Simulation summary

Co4P4Se3S (R3) / PBEsol / ΔHf: -0.58 eV per atom
Zr2SnS5Se (P3m1), at 3 GPa / r2SCAN+D3(BJ) / a-axis length: 3.643 Å / c: 16.91 Å / calculated density: 4.618 g/cm³ / average distance from each atom to its closest neighbor: 2.561 Å / shortest center-to-vertex distance in the Se coordination polyhedron: 2.665 Å / largest Se–ligand distance in the first coordination shell: 2.665 Å
Pt2CuSi (P4/mmm) / PBEsol / incompressibility: 210 GPa
ScInS2 (R3m) / SG4 / softest optical mode frequency at q = 0 (negative if unstable): 49.70 cm-1
Fe3Al (Fm-3m) / TM / cell volume per atom: 11.4 A^3/atom
VP4 (C2/m) / PBEsol / calculated band gap: 0.00 eV
Cs2PbI4 (C2/m) / r2SCAN+SOC (remark: doubtful: it includes the strain energy of another functional's geometry) / ΔHf: -1.45 eV per atom
TiRuAl2 (P4/mmm) / PBEsol (remark: without LO-TO splitting) / maximum zone-center phonon frequency (no LO-TO splitting): 357 cm-1
K3MgCdBiO6 (C2) / PBEsol / electron effective mass: 0.40 m₀
Ca2Fe2OS2F2 (I4/mmm) / HSE06 / softest optical mode frequency at q = 0 (negative if unstable): 57.84 cm-1
K2Pd3Se4 (Fmmm) / HSE06 / calculated direct gap Eg,dir: 1.802 eV
Mg4ZnO5 (Immm), at 4 GPa / PBEsol (remark: without LO-TO splitting) / maximum zone-center phonon frequency (no LO-TO splitting): 624 cm-1
In4AlN2Sb3 (R3m) / HSE06 / cell volume per atom: 25.1 A^3/atom
InAl4As4Sb (I-4m2), on the lattice of GaAl4As4Sb / r2SCAN / average distance from each atom to its closest neighbor: 2.473 Å / mean distance between the indium site and the 4 closest atoms: 2.585 Å
vacancy-ordered double perovskite Rb2TeBr6 (Fm-3m) / PBEsol+D3(BJ) / electron effective mass: 0.28 m₀
Gd3GaO (P-4m2), on the lattice of Gd3AlO / PBEsol (remark: doubtful) / D(E) averaged from about 0.4 eV below to about 0.4 eV above EF: 1.264 states/eV per atom
Ca5SSe4 (Immm) / GW (G0W0@r2SCAN) (remark: doubtful: differences from other cells or methods may come from unequal k-meshes, smearings or other settings) / calculated direct gap Eg,dir: 3.961 eV
InAl2N3 (P3m1), +2% uniaxial strain along [0001] / HSE06 / calculated band gap: 2.11 eV
NbCu5 (F-43m) / MACE-MPA-0 (machine-learned potential) (remark: without LO-TO splitting) / maximum zone-center phonon frequency (no LO-TO splitting): 345 cm-1
PtPbBiO6 (P312) / r2SCAN+rVV10 / calculated band gap: 0.00 eV
beta-silyl rubidium / WC / calculated band gap: 2.00 eV
BaTiAs2 (P63/mmc), on the lattice of BaHfAs2 / WC / D(E) averaged from about 0.2 eV below to about 0.2 eV above EF: 0.314 states/eV per atom
SrZnO2 (strontium zincate) (R-3m), +1% biaxial strain in the (10-10) plane / r2SCAN (remark: without LO-TO splitting) / maximum zone-center phonon frequency (no LO-TO splitting): 757 cm-1
LiH (lithium hydride) (R3m) / MS1 / cell volume per atom: 7.9 A^3/atom; vs lab value: LiH (Fm-3m): volume 8.45 Å³/atom (diffraction)
TiTaWAl (F-43m) / r2SCAN / calculated density: 11.14 g/cm³ / average distance from each atom to its closest neighbor: 2.771 Å / a-axis length: 6.400 Å / mean distance between the tungsten site and the 8 closest atoms: 2.771 Å
SiCN2 (Pmn21), +3% biaxial strain in the (001) plane / r2SCAN / a-axis length: 2.712 Å / b: 4.561 Å / c: 5.973 Å / calculated density: 3.061 g/cm³ / average distance from each atom to its closest neighbor: 1.553 Å / shortest center-to-vertex distance in the C coordination polyhedron: 1.461 Å
MgZnO2 (Pmn21), +0.8% biaxial strain in the (001) plane / HSE06 / calculated band gap: 3.50 eV; vs lab value: Mg0.5Zn0.5O (alloy): band gap 4.5 eV (film, metastable solid solution)
Co2NbSi2 (I4/mmm), +1.6% biaxial strain in the (100) plane / HSE06 / cell volume per atom: 12.6 A^3/atom
Ir5Pt3 (P4/mmm), at 5 GPa / HSE06 / softest optical mode frequency at q = 0 (negative if unstable): 51.50 cm-1
Mg2AgInSe4 (Cm) / PET-MAD-S 1.6 (machine-learned potential) / softest optical mode frequency at q = 0 (negative if unstable): 24.68 cm-1
Mg2HgZn2O5 (R3m) / optPBE-vdW (remark: doubtful: the gap is so narrow that the bands may be crossed or inverted) / calculated direct gap Eg,dir: 0.069 eV
MgGa2SnN4 (I-42m) / N12 / calculated band gap: 1.37 eV